First-principles data

A 2D sheet of iron thiogallate (+1.5% equibiaxial in-plane strain) was studied in PBE+rVV10L, where its computed band gap equals 0.00 eV. Within HSE06, BAlSbAs in Cm is found to have a computed band gap of 0.42 eV. In2GaAl3N6 in Cm (-3.6% biaxial strain in the (001) plane, other dimensions held) was studied in PBE0@PBE, where its computed band gap equals 3.53 eV. B4 magnesium monosulfide (+1.6% equibiaxial strain in (0001), other strain components zero) was studied in PBE0@PBE, where its computed band gap equals 4.96 eV. Within HSE06@PBE, a 2D sheet of ZrHfS2Se2 is found to have a computed band gap of 1.64 eV. A 2D sheet of WV2MoO10 was studied in HSEsol, where its computed band gap equals 2.55 eV. Within revPBE, CdZnSe2 in R3m is found to have a computed band gap of 0.86 eV. As measured, CdZnSe2 (alloy, F-43m) has a band gap of 2.1 eV (experimental value quoted from Adachi's 2009 compilation). Within PBEsol, FeOF in Pmn21 is found to have a computed band gap of 0.73 eV. MgZn3Se4 in R-3m was studied in r2SCAN, where its computed band gap equals 0.00 eV. A 2D sheet of platinum disulphide was studied in PBEsol, where its computed band gap equals 1.76 eV. WTiV2O8 in Pm (+5.4% shear deformation between [010] and [001]) was studied in r2SCAN, where its computed band gap equals 0.00 eV. K4AgAuP2 in C2/m (C2/m order with 33% unlike pairs) was studied in r2SCANh, where its computed band gap equals 1.72 eV.